DFT results

Within r²SCAN, La2Sc3LuO9 [P3m1] is found to have a computed lowest direct bandgap of 3.732 eV.

C10H5ClSe3 [P-1] was studied in RS-DDH, where its computed lowest direct bandgap equals 1.995 eV.

Sn3SiS4Se4 [P2/m] (+0.75% biaxial strain in the (100) plane) was studied in HSE06+D3, where its computed lowest direct bandgap equals 1.806 eV, its E<sub>strained</sub> − E<sub>unstrained</sub> equals 1.283 meV atom⁻¹ and its average in-plane stress (tensile positive) equals 1.155 GPa.

orthorhombic SrIn<sub>2</sub>O<sub>4</sub> (strontium indium oxide) [No. 40] was studied in HSEsol, where its computed lowest direct bandgap equals 2.693 eV. As measured, SrIn2O4 (tunnel structure, Pnma) has a band gap of 3.6 eV.

PbPtO4 [I41md] (on the lattice of SnPtO4) was studied in HSE, where its computed lowest direct bandgap equals 2.483 eV.

stannite Cu<sub>2</sub>ZnSiTe<sub>4</sub> [No. 121] (+3% axial strain along [110] at fixed cross-section) was studied in HSE, where its computed lowest direct bandgap equals 0.972 eV. As measured, unstrained Cu2ZnSiTe4 (tetragonal, I-42m) has a band gap of 1.47 eV.

triclinic C<sub>12</sub>H<sub>12</sub>N<sub>2</sub>Te<sub>2</sub> [No. 2] (pressure: 3 GPa) was studied in HSE06+D3, where its computed lowest direct bandgap equals 1.984 eV.

Within r2SCAN+D3(BJ), Ca2LaAgSe4 [Cmmm] is found to have a computed lowest direct bandgap of 2.522 eV.

Within HSE, rhombohedral In<sub>4</sub>Al<sub>3</sub>P<sub>5</sub>As<sub>2</sub> [No. 160] (+3% axial strain along [11-20] at fixed cross-section) is found to have a computed lowest direct bandgap of 1.517 eV, an E<sub>strained</sub> − E<sub>unstrained</sub> of 8.561 meV atom⁻¹ and a uniaxial tensile stress (negative in compression) of 3.743 GPa.

orthorhombic ZnSnAsP [No. 24] was studied in GW (G0W0 from r2SCAN), where its computed lowest direct bandgap equals 1.147 eV.

monoclinic PbMg<sub>2</sub>Se<sub>3</sub> (lead magnesium selenide) [No. 11] was studied in GGA-PBEsol, where its computed lowest direct bandgap equals 1.573 eV.

Cs2Rb2Mg4Sb3As [I4mm] was studied in HISS, where its computed lowest direct bandgap equals 1.924 eV, its hole effective mass m<sub>h</sub>* harmonically averaged over directions equals 0.527 m_e, its G<sub>Hill</sub> equals 13.47 GPa, its E<sub>Hill</sub> equals 33.01 GPa, its elastic stiffness coefficient c<sub>11</sub> equals 53.47 GPa and its elastic stiffness coefficient c<sub>12</sub> equals 7.22 GPa.

Within WC, trigonal YGeTaO<sub>6</sub> [No. 149] (-3% biaxial strain parallel to (0001)) is found to have a computed lowest direct bandgap of 3.886 eV.

C14H14N4O6 [P-1] (+1.5% uniaxial strain along [100]) was studied in r2SCAN+rVV10, where its computed lowest direct bandgap equals 2.320 eV.

monoclinic C<sub>28</sub>H<sub>16</sub>S<sub>2</sub> [No. 14] was studied in HISS, where its computed lowest direct bandgap equals 3.081 eV.

orthorhombic Ga<sub>3</sub>Al<sub>2</sub>P<sub>4</sub>Sb [No. 44] ((001) plane strained biaxially by +4.5%, remaining dimensions unchanged) was studied in GW (G0W0 from r2SCAN), where its computed lowest direct bandgap equals 1.512 eV.

Within GGA-PBEsol, monoclinic Sc<sub>2</sub>YAlN<sub>4</sub> (scandium yttrium aluminum nitride) [No. 8] (lattice parameters set to Sc<sub>2</sub>InAlN<sub>4</sub> values) (remark: doubtful: the gap is so narrow that the bands may be crossed or inverted) is found to have a computed lowest direct bandgap of 1.149 eV.

monoclinic SnSi<sub>4</sub>O<sub>9</sub> [No. 5] (pressure: 6 GPa) was studied in evGW0@r2SCAN, where its computed lowest direct bandgap equals 5.523 eV.

Within B3PW91, monoclinic Ag<sub>2</sub>ZnSiS<sub>4</sub> [No. 7] is found to have a computed lowest direct bandgap of 3.378 eV. Experimentally, it has a band gap of 3.28 eV (monoclinic, direct).

monoclinic C<sub>10</sub>H<sub>22</sub>Cl<sub>4</sub>Se<sub>2</sub>Sn [No. 15] was studied in rVV10, where its computed lowest direct bandgap equals 2.444 eV.

Within DD-RSH-CAM, monoclinic Ba<sub>2</sub>CaWO<sub>6</sub> (barium calcium tungsten oxide) [No. 12] is found to have a computed lowest direct bandgap of 5.413 eV. In the lab, Ba2CaWO6 (I4/m) shows an optical gap of 3.6 eV (at room temperature, from the onset of optical absorption).

Within HSE12, orthorhombic AgCNSe [No. 58] ((010) plane strained biaxially by +2.4%, remaining dimensions unchanged) is found to have a computed lowest direct bandgap of 3.415 eV.

Within HSE, 2H-MoTe<sub>2</sub> [No. 194] is found to have a computed lowest direct bandgap of 1.396 eV. As measured, it has a smallest direct gap of 1.03 eV (room-temperature photoluminescence).

Within HSE, rhombohedral AgScSeS [No. 160] (lattice parameters set to AgInSeS values) is found to have a computed lowest direct bandgap of 2.780 eV.